DFT results

formula & space group & system & functional & remark & cell volume per atom [A^3/atom] & lab value \\
\hline
CoAuTl2Al2 & R-3m & - & MACE-MPA-0 (machine-learned potential) & - & 21 & - \\
InB4N5 & R3m & - & SevenNet-0 (machine-learned potential) & doubtful: it relaxed to a cell whose proportions differ from the given one's by over 8% & 7 & - \\
LiTaO3 & R3 & R3 order with 71% unlike pairs & PBE & - & 12 & LiTaO3 (R3c): volume = 10.56 Å³/atom (diffraction) \\
C2GeSi5 & Cmm2 & - & PBE & - & 15 & - \\
Ni2GeSi & Pmc21 & - & LDA & - & 12 & - \\
Li4Cl3Br & R-3m & external pressure of 8 GPa & PBE & - & 15 & - \\
CuGe2 & I4/mcm & relaxed from Fmmm & PBE & - & 17 & - \\
CsCl-type CoAl & - & - & PBE & - & 12 & - \\
ZrWTi2N4 & P-3m1 & - & PBEsol & - & 10 & - \\
wurtzite ZnO & - & - & SevenNet-0 (machine-learned potential) & - & 12 & volume = 11.90 Å³/atom (298 K, diffraction) \\
SrPt2As2 & P4/nmm & -0.75% [100] uniaxial strain & PET-MAD-S 1.6 (machine-learned potential) & - & 20 & - \\
Fe5Co3Pt2 & P4/mmm & - & MACE-MPA-0 (machine-learned potential) & - & 13 & - \\
RuAsP & Pmn2_1 & -2.25% [001] uniaxial strain & PBEsol & - & 15 & - \\
Lu2CoGa8 & P4/mmm & - & BLYP & - & 19 & - \\
LiMnO2 & Fddd & -1.5% biaxial strain in the (001) plane & SevenNet-0 (machine-learned potential) & - & 10 & unstrained LiMnO2 (Pmmn): volume = 9.24 Å³/atom (diffraction) \\
FeSn2 & Fmmm & - & PBEsol & - & 18 & FeSn2 (I4/mcm): volume = 18.92 Å³/atom (295 K, diffraction) \\
ScCdInO4 & R3m & - & PET-OMAD-S (machine-learned potential) & - & 14 & - \\
CeCuBi & F-43m & - & PBEsol & doubtful & 24 & - \\
ZrCrP & Pnma & - & PBE & - & 15 & - \\
GaAlP2 & P3m1 & external pressure of 1 GPa & PET-OMat-S (machine-learned potential) & - & 21 & - \\
PtSe & P6_3/mmc & - & PBEsol & - & 18 & - \\
AuCu3-type ScIn3 & Pm-3m & -2.4% uniaxial strain along [111] & PET-OMat-S (machine-learned potential) & - & 23 & unstrained ScIn3 (Pm-3m): volume = 22.18 Å³/atom (diffraction) \\
HfMn & P-6m2 & - & MACE-MPA-0 (machine-learned potential) & not the ground state; doubtful: it relaxed to a cell whose proportions differ from the given one's by over 8% & 17 & - \\
MgZnO2 & P3m1 & - & r2SCAN & - & 12 & - \\
α-quartz-type AlPO4 & - & - & CHGNet 0.3.0+D3(BJ) (machine-learned potential) & - & 13 & volume = 12.89 Å³/atom (diffraction) \\
Ga2AlAs3 & P3m1 & - & PET-OMat-S+D3(BJ) (machine-learned potential) & - & 23 & - \\
Mg3Cd2Zn3S8 & Cmm2 & - & PET-OMat-S (machine-learned potential) & - & 23 & - \\
MgGeNP & P3m1 & +2% [11-20] uniaxial strain & PBEsol & - & 17 & - \\
Lu2Si2O7 & C2/m & +2.4% [100] uniaxial strain & PBEsol & - & 13 & unstrained Lu2Si2O7 (C2/m): volume = 12.51 Å³/atom (293 K, diffraction) \\
PbSi2 & C2/m & - & PET-OMat-S (machine-learned potential) & - & 26 & - \\
baddeleyite (ZrO2) & - & - & rigid-ion Morse (force field) & - & 12 & volume = 11.72 Å³/atom (diffraction) \\
TiW & Cmmm & +2% biaxial strain in the (001) plane & r2SCAN & - & 16 & - \\